{"compound": "In2GaPAs2", "space_group": "Immm", "method": "LDA", "density of states within about 0.2 eV of the Fermi energy [states/eV per atom]": 0.530}
{"compound": "hexagonal Gd2O3", "space_group": "P-3m1", "method": "r2SCAN", "maximum spin magnetic moment on a single atom [Bohr magnetons]": 6.829}
{"compound": "ZrGeSi₂O₈", "space_group": "P2/m, no. 10", "method": "PBE", "direction-averaged hole mass mh (harmonic mean) [m_0]": 1.623}
{"compound": "ScAlSi₂O₇", "space_group": "C2, no. 5", "system": "+1.5% biaxial strain in the (100) plane, other dimensions held", "method": "HSE06", "calculated min. direct gap [eV]": 6.419}
{"compound": "ilmenite-type ZnGeO₃", "system": "+1% uniaxial strain along [1-100]", "method": "PBE", "strain energy [meV atom⁻¹]": 0.610, "σ (uniaxial, tension positive) [GPa]": 2.005}
{"compound": "double perovskite Ba₂CoMoO₆", "method": "SevenNet-l3i5 (machine-learned potential)", "volume [A^3/atom]": 13.8, "observed": "volume = 13.22 Å³/atom (diffraction)"}
{"compound": "Sr₂ZrRuO₆", "space_group": "I4/m, no. 87", "system": "+3.6% biaxial strain in the (001) plane", "method": "r2SCAN", "density of states within about 0.2 eV of the Fermi energy [states/eV per atom]": 0.235, "DOS spin polarization near EF [%]": -100, "maximum spin magnetic moment on a single atom [Bohr magnetons]": 1.474, "strain energy [meV atom⁻¹]": 29.89, "mean biaxial stress (tension positive) [GPa]": 9.690}
{"compound": "hcp Mg", "system": "+1.5% biaxial strain in the (10-10) plane", "method": "PBEsol", "remark": "without LO-TO splitting", "highest-frequency Γ mode without LO–TO splitting [cm⁻¹]": 249, "observed": "unstrained Mg (hcp, P63/mmc): highest zone-centre phonon = 7.23 THz (290 K, Γ3+ mode, from force-constant fit to measured phonon data)"}
{"compound": "Ge₃Si₇", "space_group": "R3m, no. 160", "method": "rVV10", "remark": "doubtful: it includes the strain energy of another functional's geometry", "ΔHf [eV/atom]": 0.03}
{"compound": "Mg2TiSiO6", "space_group": "R3", "system": "at 3 GPa", "method": "GW (G0W0@PBE)", "calculated Eg [eV]": 5.78}
{"compound": "α-Si₃N₄", "method": "PBE", "a-axis lattice constant [angstrom]": 7.812, "c lattice constant [angstrom]": 5.662, "D_calc [g cm⁻³]": 3.114, "mean NN distance [angstrom]": 1.740, "shortest interatomic distance involving Si [angstrom]": 1.734, "observed": "a = 7.753, c = 5.618 Å (α, X-ray diffraction), density = 3.17 g/cm³ (trigonal)"}
{"compound": "InGaPAs", "space_group": "P3m1, no. 156", "system": "+2.4% biaxial strain in the (0001) plane, other dimensions held", "method": "PBEsol", "strain energy [meV atom⁻¹]": 12.35, "mean biaxial stress (tension positive) [GPa]": 3.328}
{"compound": "NbWMo₂Se₈", "space_group": "Pmm2, no. 25", "system": "+1.6% biaxial strain in the (010) plane, other dimensions held", "method": "PBE+D3(BJ)", "strain energy [meV atom⁻¹]": 6.627, "mean biaxial stress (tension positive) [GPa]": 3.333}
{"compound": "InGaAl2O6", "space_group": "Cm", "system": "+4.5% biaxial strain in the (010) plane", "method": "PBEsol", "first-shell O bond distance (max.) [angstrom]": 2.249, "lattice strain perpendicular to the (010) planes [%]": -2.197}
{"compound": "ScTaO₄", "space_group": "I-4m2, no. 119", "system": "-1.5% uniaxial strain along [100]", "method": "HSE06", "calculated Eg [eV]": 4.24}
{"compound": "γ-InSe", "space_group": "R3m, no. 160", "system": "+3% uniaxial strain along [0001]", "method": "PBE+D3(BJ)", "strain energy [meV atom⁻¹]": 2.177, "σ (uniaxial, tension positive) [GPa]": 0.743}
{"compound": "MgAg₂SiSe₄", "space_group": "I-4, no. 82", "system": "on the lattice of MgAg2SiS4", "method": "HSE06@PBE", "calculated Eg [eV]": 2.67}
{"compound": "GaB3N3Sb", "space_group": "Pmm2", "method": "SevenNet-l3i5 (machine-learned potential)", "remark": "doubtful: it includes the strain energy of another functional's geometry", "ΔHf [eV/atom]": 0.15}
{"compound": "BeAl", "space_group": "P-6m2, no. 187", "system": "at 16 GPa", "method": "LAK", "volume [A^3/atom]": 11.1}
{"compound": "Li₂HCl", "space_group": "P4/mbm, no. 127", "method": "PET-OMAD-S (machine-learned potential)", "remark": "doubtful: the cell is unstable against strain in DFT", "C11 [GPa]": 52.51, "C12 [GPa]": 31.85, "C13 [GPa]": -7.49, "C33 [GPa]": 142.9, "C44 [GPa]": -21.02}
{"compound": "SnI2", "system": "sheet", "method": "vdW-DF-cx", "average two-dimensional elastic modulus E2D [N/m]": 16.19}
{"compound": "pyrargyrite Ag₃SbS₃", "method": "HSE06", "calculated Eg [eV]": 1.74, "observed": "optical gap = 1.93 eV (pyrargyrite, single crystal, 300 K, synthetic crystal, absorption edge)"}
{"compound": "CaWO₃", "space_group": "Pm-3m, no. 221", "method": "r2SCAN", "wavenumber of the lowest-lying optical phonon at the Brillouin zone centre (negative if imaginary) [cm⁻¹]": -55.01}
{"compound": "CdZnTe₂", "space_group": "P3m1, no. 156", "system": "+0.5% biaxial strain in the (0001) plane", "method": "PET-MAD-S 1.6 (machine-learned potential)", "wavenumber of the lowest-lying optical phonon at the Brillouin zone centre (negative if imaginary) [cm⁻¹]": 33.76}